| Crystal | Symmetry | System | Theory | Remark | Result | expt. |
|---|---|---|---|---|---|---|
| orthorhombic SrCuO₂ | - | (001) face, slab thickness = 6.0 Å | LDA | - | near-Fermi-level density of states (DOS, window half-width ≈ 0.2 eV) 0.724 states/eV per atom | - |
| Fe₃CoB₂ | Fmm2 | - | r²SCAN | doubtful: it includes the strain energy of another functional's geometry | formation energy -0.2 eV atom⁻¹ | - |
| HfZrTi2O8 | P2 | - | GGA-PBEsol | - | volume per atom 13 Å³ per atom | - |
| graphite (carbon) | P6₃/mmc | 2D slab, N = 5 layers | rev-vdW-DF2 | - | work function 4.5 eV | C (graphene monolayer, P63/mmc): work function 4.4 eV (monolayer, UPS) |